{"compound": "NbIrCo", "space_group": "P63/mmc", "method": "PET-OMat-S (machine-learned potential)", "compression modulus [GPa]": 247}
{"compound": "2H-silicon carbide", "method": "SCAN", "calculated E_g^dir [eV]": 4.475, "expt.": "SiC (cubic, F-43m): smallest direct gap 6.0 eV (300 K)"}
{"compound": "TaW5Nb2", "space_group": "I4/mmm", "method": "DFT-PBEsol", "mean atomic volume [A^3/atom]": 16.3}
{"compound": "GeSnS3Se", "space_group": "Pm, #6", "method": "rVV10", "remark": "doubtful: the gap is so narrow that the bands may be inverted", "electron band mass [m_0]": 0.33}
{"compound": "NbCo5", "space_group": "Cmmm, #65", "method": "DFT-PBEsol", "density of electronic states g(E) within roughly 0.2 eV on either side of the Fermi level [states/eV per atom]": 1.095, "electron spin polarization in an energy window around E_F [%]": -39.86, "arithmetic mean of the Voigt and Reuss shear moduli [GPa]": 111.1, "Young's modulus (Voigt–Reuss–Hill average) [GPa]": 288.1, "maximum local spin moment [μB]": 1.242, "Voigt-Reuss-Hill Poisson ratio ν_VRH": 0.297}
{"compound": "In4Pb3GeTe4", "space_group": "Cm, #8", "method": "r2SCAN+rVV10", "calculated density [g/cm³]": 6.388, "mean nearest-neighbour distance [angstrom]": 2.796, "lattice parameter a [angstrom]": 25.22, "unit cell dimension b [angstrom]": 4.446, "c-axis lattice parameter [angstrom]": 7.751, "conventional-cell β [°]": 95.62}
{"compound": "La2O2Se", "space_group": "I4/mmm", "system": "+1% biaxial strain in the (001) plane", "method": "DFT-r2SCAN", "lowest Γ-point phonon frequency excluding acoustic modes (imaginary reported as negative) [1/cm]": 66.11, "direction-averaged lattice contribution to the thermal conductivity at 300 K [W/m-K]": 6.967, "κ_lat ⊥ c at 300 K [W/m-K]": 8.685, "c-axis phonon thermal conductivity κ_ph at T = 300 K [W/m-K]": 3.531, "mean κ_lat of the monoisotopic crystal at T = 300 K [W/m-K]": 7.087}
{"compound": "rhenium nitride tetrachloride (ReNCl4)", "space_group": "I4, #79", "system": "pressurized to 6 GPa", "method": "DFT (LDA)", "remark": "without LO-TO splitting", "top zone-centre optical mode [1/cm]": 981}
{"compound": "VPO5", "space_group": "P4/nmm", "method": "vdW-DF2", "mean atomic volume [A^3/atom]": 12.2, "expt.": "VPO5 (Pnma): volume 11.87 Å³/atom (diffraction)"}
{"compound": "zinc(II) selenide (ZnSe)", "method": "r2SCAN+D3(BJ)", "mean atomic volume [A^3/atom]": 22.4, "expt.": "volume 22.76 Å³/atom (diffraction)"}
{"compound": "wurtzite cadmium telluride", "method": "SCAN", "calculated E_g^dir [eV]": 1.010, "expt.": "CdTe (P63mc): band gap 1.47 eV (film, UV-Vis absorption)"}
{"compound": "Ba2OsBiO6", "space_group": "R-3, #148", "method": "DFT-HSE06", "remark": "not the ground state", "lowest Γ-point phonon frequency excluding acoustic modes (imaginary reported as negative) [1/cm]": 33.56}
{"compound": "TiNb2Al9", "space_group": "Fmmm, #69", "system": "pressurized to 5 GPa", "method": "DFT-PBEsol", "density of electronic states g(E) within roughly 0.4 eV on either side of the Fermi level [states/eV per atom]": 0.277}
{"compound": "Zn4TaNbN6", "space_group": "C2", "method": "DFT-r2SCAN", "remark": "without LO-TO splitting", "top zone-centre optical mode [1/cm]": 786}
{"compound": "YCu2Al3", "space_group": "P6/mmm, #191", "method": "DFT-r2SCAN", "lattice parameter a [angstrom]": 5.311, "c-axis lattice parameter [angstrom]": 4.033, "calculated density [g/cm³]": 5.004, "mean nearest-neighbour distance [angstrom]": 2.622, "d_min(Cu–first shell) [angstrom]": 2.533, "longest center-to-vertex distance in the Cu coordination polyhedron [angstrom]": 2.533}
{"compound": "Mg5CdTeS2Se3", "space_group": "Pmm2", "method": "PBEsol+D3(BJ)", "mean atomic volume [A^3/atom]": 19.8}
{"compound": "Ba2ZrPbO6", "space_group": "Fm-3m, #225", "method": "DFT-r2SCAN", "lowest Γ-point phonon frequency excluding acoustic modes (imaginary reported as negative) [1/cm]": -78.69, "mean electronic dielectric constant ε_∞": 4.730, "long-wavelength refractive index n_∞ averaged over polarisation directions": 2.175, "extraordinary minus ordinary refractive index": 0.000}
{"compound": "BaSrTe2", "space_group": "R-3m", "system": "+3% uniaxial strain along [11-20]", "method": "DFT-PBEsol", "calculated energy band gap [eV]": 1.41}
{"compound": "ordered Cd0.5Zn0.5S", "space_group": "Pmn21, #31", "method": "DFT-HSE06", "ΔH_f [eV atom⁻¹]": -0.87}
{"compound": "Ni2PtAg3Bi6", "space_group": "R-3", "system": "+0.5% biaxial strain in the (0001) plane", "method": "DFT-PBEsol", "lowest Γ-point phonon frequency excluding acoustic modes (imaginary reported as negative) [1/cm]": 54.10}
{"compound": "In5As4Sb", "space_group": "R3m", "system": "at 1.5 GPa", "method": "DFT-PBEsol", "lowest Γ-point phonon frequency excluding acoustic modes (imaginary reported as negative) [1/cm]": 25.47}
{"compound": "Sr2BaAl", "space_group": "P4mm, #99", "method": "SevenNet-0 (machine-learned potential)", "mean atomic volume [A^3/atom]": 45.1}
{"compound": "CsGeH3", "space_group": "R3m, #160", "method": "PET-OMAD-S (machine-learned potential)", "arithmetic mean of the Voigt and Reuss shear moduli [GPa]": 6.41, "Young's modulus (Voigt–Reuss–Hill average) [GPa]": 15.82, "C11 [GPa]": 17.38, "C12 [GPa]": 6.38, "C13 [GPa]": 3.18, "C33 [GPa]": 30.41}
{"compound": "Cu3Au-type MnNi3", "system": "uniaxially strained by -2% along [001]", "method": "MEAM (force field)", "remark": "without LO-TO splitting", "top zone-centre optical mode [1/cm]": 328}
{"compound": "Na3Eu2BiS6", "space_group": "C2/m, #12", "method": "DFT-PBEsol", "calculated density [g/cm³]": 4.624, "mean nearest-neighbour distance [angstrom]": 2.814, "lattice parameter a [angstrom]": 6.981, "unit cell dimension b [angstrom]": 12.09, "c-axis lattice parameter [angstrom]": 6.986, "conventional-cell β [°]": 109.4}
{"compound": "Cu4ZnAl", "space_group": "C2/m, #12", "system": "-1.5% equibiaxial strain in (100)", "method": "DFT-HSE06", "density of electronic states g(E) within roughly 0.2 eV on either side of the Fermi level [states/eV per atom]": 0.221, "E_strain [meV atom⁻¹]": 4.109, "average in-plane stress (tensile positive) [GPa]": -3.257}
{"compound": "YAg2Zn2", "space_group": "I4/mmm, #139", "system": "-2.4% equibiaxial strain in (110)", "method": "DFT-PBEsol", "lowest Γ-point phonon frequency excluding acoustic modes (imaginary reported as negative) [1/cm]": 95.80}
{"compound": "KLiZn3O4", "space_group": "Cm", "method": "DFT-r2SCAN", "mean atomic volume [A^3/atom]": 12.2}
{"compound": "FeNi2Te4", "space_group": "C2/m", "method": "PET-OMat-S (machine-learned potential)", "mean atomic volume [A^3/atom]": 20.1}
{"compound": "Al2SSe2", "space_group": "I41md, #109", "method": "r2SCAN0", "calculated E_g^dir [eV]": 4.528}
{"compound": "Sn2OFBr", "space_group": "Cmme", "system": "+1.8% shear strain between [010] and [001]", "method": "mBEEF", "E_strain [meV atom⁻¹]": -3.455, "shear stress [GPa]": -0.301}
{"compound": "Na2LiP", "space_group": "P63/mmc, #194", "method": "LDA (VWN)", "electron band mass [m_0]": 0.14}